{"compound": "tetragonal strontium titanium oxide Sr₃TiO₅", "space_group": "I4/mcm, tetragonal", "method": "r²SCAN+rVV10", "density [g/cc]": 4.84, "formation energy ΔE_cp relative to the most competing phases [meV atom⁻¹]": 72, "cohesive energy of the solid [eV/atom]": 6.04}
{"compound": "CdAlSbTe", "space_group": "R3m", "method": "HSE", "magnetic moment [μB per atom]": 0.00}
{"compound": "orthorhombic zirconium copper oxide Zr₄CuO₂", "space_group": "Cmcm, orthorhombic", "system": "(010) facet, slab: large", "method": "r²SCAN", "fluorine adsorption energy calculated with the r²SCAN functional [eV]": -3.316}
{"compound": "Ag2In2Te3Se", "space_group": "C2", "method": "r²SCANh", "enthalpy of formation [eV/atom]": -0.46}
{"compound": "tetragonal intermetallic Hf₂Co₂Zn", "space_group": "P4/mbm, tetragonal", "method": "r²SCAN", "enthalpy of formation [eV/atom]": -0.23}
{"compound": "layered perovskite strontium pyroniobate", "space_group": "Cmc2₁, orthorhombic", "method": "G0W0@r²SCAN (with r²SCAN's spin-orbit coupling added)", "theoretical minimum direct band gap (G0W0+SOC) [eV]": 4.81, "theoretical difference between the direct and fundamental band gaps (G0W0+SOC) [eV]": 0.23}
{"compound": "monoclinic indium aluminum nitride In₃AlN₄", "space_group": "Cm, monoclinic", "system": "(010) facet", "method": "r²SCAN", "ionisation energy [eV]": 5.50}
{"compound": "NdCo9Ga4", "space_group": "I4/mcm", "method": "r²SCAN", "density [g/cc]": 8.46, "formation energy ΔE_cp relative to the most competing phases [meV atom⁻¹]": 56, "DOS(E_F) [per eV per atom]": 0.84}
{"compound": "CrNbS5", "space_group": "P21/m", "method": "r²SCAN+rVV10", "remark": "the magnetic order is undecided", "maximum local magnetic moment [μ_B]": 2.58, "μ_0M [T]": 0.24, "absolute DOS spin polarization at E_F [%]": 54, "energy change from FM to the most stable non-FM ordering [meV per magnetic atom]": 1}
{"compound": "hexagonal lanthanum oxysulphide", "space_group": "P-3m1, trigonal", "method": "r²SCAN", "magnetic moment [μB per atom]": 0.00}
{"compound": "orthorhombic intermetallic LiBa₃Mg", "space_group": "Pmc2₁, orthorhombic", "method": "GGA-PBEsol", "bulk modulus B_0 [GPa]": 11}
{"compound": "orthorhombic bismuth indium oxide Bi₃InO₆", "space_group": "Cmc2₁, orthorhombic", "method": "HSE", "volume per atom [Å3/atom]": 16.1}
{"compound": "CdGa2SnAs4", "space_group": "I-42m", "system": "(102) surface", "method": "r²SCAN+rVV10", "γ_surf [J/m²]": 0.74}
{"compound": "monoclinic titanium niobium carbide TiNb₅C₆", "space_group": "C2/m, monoclinic", "method": "GGA-PBEsol", "enthalpy of formation [eV/atom]": -0.69}
{"compound": "tetragonal intermetallic La₂TlIn", "space_group": "P4/mmm, tetragonal", "system": "(114) facet", "method": "r²SCAN", "γ_surf [J/m²]": 0.84}
{"compound": "Rb2Ba6Sb5HO", "space_group": "I4/mcm", "system": "(100) surface", "method": "r²SCAN+rVV10", "γ_surf [J/m²]": 0.51}
{"compound": "PdAs2", "space_group": "Pa-3", "method": "r²SCAN", "shear modulus of elasticity [GPa]": 65, "E-modulus [GPa]": 166}
{"compound": "hexagonal scandium manganese silicide Sc₂Mn₁₂Si₇", "space_group": "P-6, hexagonal", "method": "r²SCAN", "bulk modulus B_0 [GPa]": 88}
{"compound": "CoNiSi4", "space_group": "P4/mmm", "system": "interstitial He", "method": "r²SCAN", "interstitial helium binding energy [eV]": -1.88, "relaxation volume of one He interstitial [Å³]": 3.7, "change in total magnetization of the cell upon insertion of one He atom [μ_B]": 0.00}
{"compound": "tetragonal mercury manganese aluminum selenide HgMnAl₄Se₈", "space_group": "P-4, tetragonal", "method": "r²SCAN", "shear modulus of elasticity [GPa]": 21, "E-modulus [GPa]": 54}
{"compound": "hexagonal holmium nickel arsenide Ho₂NiAs₂", "space_group": "P6₃/mmc, hexagonal", "method": "r²SCAN", "density [g/cc]": 8.86, "formation energy ΔE_cp relative to the most competing phases [meV atom⁻¹]": 31, "DOS(E_F) [per eV per atom]": 0.22}
{"compound": "hexagonal lutetium gallium oxide LuGaO₃", "space_group": "P6₃cm, hexagonal", "method": "r²SCAN+rVV10", "average electron effective mass [m0]": 0.38}
{"compound": "tetragonal hafnium titanium nitride Hf₄TiN₄", "space_group": "I4/m, tetragonal", "method": "r²SCAN+rVV10", "enthalpy of formation [eV/atom]": -1.79}
{"compound": "cubic intermetallic TmCu₄Ag", "space_group": "F-43m, cubic", "method": "r²SCAN", "density [g/cc]": 10.16, "formation energy ΔE_cp relative to the most competing phases [meV atom⁻¹]": -51, "DOS(E_F) [per eV per atom]": 0.56}
{"compound": "langasite-type strontium tantalum gallium silicate", "method": "HSE", "enthalpy of formation [eV/atom]": -2.78}
{"compound": "tetragonal intermetallic Zr₂In₃", "space_group": "P4/m, tetragonal", "method": "r²SCAN+rVV10", "shear modulus of elasticity [GPa]": 57, "E-modulus [GPa]": 143}
{"compound": "orthorhombic caesium antimony chloride", "method": "HSE", "theoretical minimum direct band gap [eV]": 2.98, "observed": "optical gap 2.98 eV (orthorhombic beta phase, UV-vis diffuse reflectance)"}
{"compound": "monoclinic intermetallic La₂Y₃Ru₂", "space_group": "C2/m, monoclinic", "method": "r²SCAN", "density [g/cc]": 6.31, "formation energy ΔE_cp relative to the most competing phases [meV atom⁻¹]": 25, "cohesive energy of the solid [eV/atom]": 4.97, "DOS(E_F) [per eV per atom]": 0.73}
{"compound": "orthorhombic lithium barium yttrium telluride LiBaYTe₃", "space_group": "Cmcm, orthorhombic", "method": "r²SCAN+rVV10", "magnetic moment [μB per atom]": 0.00}
{"compound": "α-strontium metasilicate", "method": "r²SCAN", "elongation of the equilibrium crystal habit": 1.438, "flatness of the equilibrium crystal shape": 1.13, "Wulff area fraction of the main facet family [%]": 27, "Wulff-averaged surface energy [J/m²]": 0.85, "E_form (5 nm NP) [eV/atom]": -3.163}
{"compound": "monoclinic Cu₂SiSe₃", "space_group": "Cc, monoclinic", "method": "r²SCAN", "formation energy E_f of the most favorable swap defect between two different elements [eV]": 1.73}
{"compound": "La32PN31", "space_group": "Pm-3m", "method": "r²SCANh", "enthalpy of formation [eV/atom]": -1.53}